{"formula": "orthorhombic Ag5PS4Br2", "sg": "Amm2", "xc": "DFT (r2SCAN)", "energy above the convex hull [meV/atom]": 0.0, "cohesive energy per atom [eV atom⁻¹]": 3.02, "density [g/cm³]": 5.27}
{"formula": "monoclinic DyPt8P2", "sg": "C2/m", "xc": "DFT (r2SCAN)", "absorptive part of the interband relative permittivity at 0.5 eV": 76, "absorptive part of the interband relative permittivity at 0.75 eV": 54, "absorptive part of the interband relative permittivity at 1 eV": 39, "absorptive part of the interband relative permittivity at 1.25 eV": 30, "absorptive part of the interband relative permittivity at 1.5 eV": 28, "absorptive part of the interband relative permittivity at 2 eV": 21}
{"formula": "trigonal CaLa2Te3", "sg": "P-3m1", "xc": "r2SCAN+rVV10", "absorptive part of the interband relative permittivity at 0.5 eV": 4.2, "absorptive part of the interband relative permittivity at 0.75 eV": 16, "absorptive part of the interband relative permittivity at 1 eV": 17, "absorptive part of the interband relative permittivity at 1.25 eV": 5.5, "absorptive part of the interband relative permittivity at 1.5 eV": 2.9, "absorptive part of the interband relative permittivity at 2 eV": 3.4}
{"formula": "hexagonal BaAgBi", "sg": "P63/mmc", "measured": "volume 32.39 Å³/atom (diffraction)", "xc": "r2SCAN+rVV10", "average volume per atom [A^3/atom]": 32.7}
{"formula": "triclinic C10H10Br2N2O3", "sg": "P-1", "xc": "r2SCAN+rVV10", "density-of-states mass of conduction electrons [m_0]": 6.7, "effective density of states in the conduction band at room temperature [cm^-3]": 4.4e+20, "energy separation to the next conduction band [eV]": 0.14, "m_h [m_0]": 3.4, "hole DOS effective mass [m_0]": 4.3, "VB effective density of states at room temperature [cm^-3]": 2.2e+20}
{"formula": "triclinic C9H6Br3N", "sg": "P-1", "xc": "r2SCAN+rVV10", "hole effective mass along a direction 5° from [10−1] [m_0]": 3.0, "hole effective mass along a direction 15° from [110] [m_0]": 4.0, "hole effective mass along a direction 17° from [1−11] [m_0]": 11}
{"formula": "tetragonal MgIr2Ga2", "sg": "P4/mbm", "xc": "DFT (r2SCAN)", "N(E_F) with SOC [per eV per atom]": 0.25}
{"formula": "Na2MgHf2S6", "sg": "C2/m", "xc": "DFT (r2SCAN)", "average Bader charge of Na [e]": 0.87, "average Bader charge of Mg [e]": 1.71, "average Bader charge of Hf [e]": 2.28, "average Bader charge of S [e]": -1.34}
{"formula": "K3SnIrCl8", "sg": "Pmn21", "xc": "r2SCAN+rVV10", "bulk modulus [GPa]": 19}
{"formula": "tetragonal Nd2Re3Si5", "sg": "P4/mnc", "xc": "DFT (r2SCAN)", "Nd 5d projected DOS at the Fermi level (states/eV per Nd atom)": 0.36, "Re 5d projected DOS at the Fermi level (states/eV per Re atom)": 0.65, "Si 3p projected DOS at the Fermi level (states/eV per Si atom)": 0.12}
{"formula": "RbAmO2(CO3)", "sg": "P63/mmc", "xc": "DFT (r2SCAN)", "energy above the convex hull [meV/atom]": 10, "cohesive energy per atom [eV atom⁻¹]": 5.28, "density [g/cm³]": 5.80, "spin-orbit-corrected formation energy per atom [eV atom⁻¹]": -2.213}
{"formula": "Rb2UBr4F2", "sg": "C2/m", "xc": "r2SCAN+U shifted to the HSE06 gap", "photon energy hν at the 1 per micron onset of direct absorption [eV]": 4.79, "computed absorption onset relative to the band gap [eV]": 1.37, "photon energy hν at the 10 per micron onset of direct absorption [eV]": 5.35, "589 nm absorption coefficient due to k-conserving transitions [per μm]": 0.00, "theoretical maximum power conversion efficiency of a 0.5 μm thick solar cell from direct absorption [%]": 0.1}
{"formula": "skutterudite FeSb3", "case": "121Sb Mössbauer spectroscopy", "xc": "DFT (r2SCAN)", "Sb isomer shift δ (vs. InSb) [mm/s]": -0.73, "e²qQ for Sb [mm/s]": 8.15, "electric field gradient V_zz at Sb [×10²¹ V/m²]": -18.6, "asymmetry parameter η of the Sb EFG tensor": 0.66}
{"formula": "Chevrel-phase SmMo6Se8", "xc": "DFT (r2SCAN)", "average volume per atom [A^3/atom]": 20.8}
{"formula": "Ti2Ru3Ge", "sg": "Cmmm", "xc": "DFT (r2SCAN)", "3d orbital population per Ti atom (occupied states)": 2.7, "band center ε_3d − E_F of occupied Ti states [eV]": -2.97, "4d orbital population per Ru atom (occupied states)": 7.4, "band center ε_4d − E_F of occupied Ru states [eV]": -3.11, "4s orbital population per Ge atom (occupied states)": 1.3, "band center ε_4s − E_F of occupied Ge states [eV]": -10.26}
{"formula": "monoclinic Rh2ZnAl8", "sg": "C2/m", "xc": "DFT (r2SCAN)", "reflectance at 450 nm [%]": 59, "reflectance at 550 nm [%]": 59, "reflectance at 633 nm [%]": 60, "reflectance at 650 nm [%]": 59}
{"formula": "monoclinic ZnV2O6", "sg": "C2/c", "xc": "r2SCAN + SOC", "valence-band spin splitting [meV]": 0.00, "valence-band linear Rashba/Dresselhaus spin-splitting coefficient [eV Å]": 0.00, "spin-splitting energy ΔE (CB) [meV]": 0.00, "spin-splitting coefficient α_CB [eV Å]": 0.00}
{"formula": "BaAgTeF", "sg": "P4/nmm", "xc": "r2SCAN + SOC", "valence-band spin splitting [meV]": 0.00, "valence-band linear Rashba/Dresselhaus spin-splitting coefficient [eV Å]": 0.00, "spin-splitting energy ΔE (CB) [meV]": 0.00, "spin-splitting coefficient α_CB [eV Å]": 0.00}
{"formula": "Ti6ZnSb", "sg": "Pm-3", "xc": "DFT (r2SCAN)", "average Bader charge of Ti [e]": 0.57, "average Bader charge of Zn [e]": -1.59, "average Bader charge of Sb [e]": -1.83}
{"formula": "rhombohedral La12YCo7", "sg": "R-3", "xc": "DFT (r2SCAN)", "average volume per atom [A^3/atom]": 28.5}
{"formula": "monoclinic K2SrI2Br2", "sg": "C2/m", "xc": "r2SCAN+rVV10 shifted to the HSE06 gap", "long-wavelength index of refraction": 1.78, "high-frequency dielectric constant": 3.17, "refractive index n (λ = 589 nm)": 1.82, "Δn(λ → ∞)": 0.033, "birefringence at 589 nm": 0.038, "Abbe value": 29}
{"formula": "tetragonal Sc3ZrZn4", "sg": "P4/mmm", "xc": "DFT (r2SCAN)", "shortest Sc–Zn distance [Å]": 2.86, "shortest Zr–Zn distance [Å]": 2.90}
{"formula": "orthorhombic Am3AsSe2", "sg": "Immm", "xc": "r2SCAN+rVV10", "average volume per atom [A^3/atom]": 26.6}
{"formula": "orthorhombic SrHfS3", "sg": "Pmc21", "xc": "DFT (r2SCAN)", "average volume per atom [A^3/atom]": 23.6}
{"formula": "orthorhombic BiP3O9", "sg": "C2221", "xc": "r2SCAN shifted to the HSE06 gap", "real part of the refractive index for E ∥ a at 589 nm": 1.74, "index of refraction for b-polarized light (589 nm)": 1.73, "c-axis refractive index at 589 nm": 1.72}
{"formula": "SrCaPd5As2", "sg": "P4/mmm", "xc": "DFT (r2SCAN)", "(ρλ)_max (worst transport axis) [×10⁻¹⁶ Ω m²]": 18.6}
{"formula": "Sr3Rh3P", "sg": "C2/m", "xc": "DFT (r2SCAN)", "Sr 4d projected DOS at the Fermi level (states/eV per Sr atom)": 0.32, "Rh 4d projected DOS at the Fermi level (states/eV per Rh atom)": 0.47, "P 3p projected DOS at the Fermi level (states/eV per P atom)": 0.24}
{"formula": "γ-Sr2GeSe4", "xc": "r2SCAN+rVV10", "density-of-states mass of conduction electrons [m_0]": 0.46, "effective density of states in the conduction band at room temperature [cm^-3]": 7.9e+18, "energy separation to the next conduction band [eV]": 0.69, "m_h [m_0]": 1.5, "hole DOS effective mass [m_0]": 2.3, "VB effective density of states at room temperature [cm^-3]": 8.6e+19}
{"formula": "triclinic ScAu8Ga2", "sg": "P-1", "xc": "DFT (r2SCAN)", "3d orbital population per Sc atom (occupied states)": 1.9, "band center ε_3d − E_F of occupied Sc states [eV]": -2.94, "5d orbital population per Au atom (occupied states)": 9.7, "band center ε_5d − E_F of occupied Au states [eV]": -4.92, "4s orbital population per Ga atom (occupied states)": 1.4, "band center ε_4s − E_F of occupied Ga states [eV]": -6.77}
{"formula": "C13H19N3O2", "sg": "P21", "xc": "r2SCAN + SOC", "valence-band spin splitting [meV]": 0.00, "spin-splitting energy ΔE (CB) [meV]": 0.00}
{"formula": "GdPdAl", "sg": "P-62m", "xc": "DFT (r2SCAN)", "net magnetic moment μ [μB/atom]": 2.46}
{"formula": "monoclinic Ta2MoS6", "sg": "C2/m", "xc": "r2SCAN+rVV10", "absorptive part of the interband relative permittivity at 3 eV": 4.9, "absorptive part of the interband relative permittivity at 5 eV": 9.6}